Computed values

1. Be (space group P6<sub>3</sub>/mmc, #194), +0.8% biaxial strain in the (0001) plane: DFT (PBEsol) volume per atom 8.0 A^3/atom [observed: unstrained Be (P63/mmc): volume = 8.11 Å³/atom (diffraction)]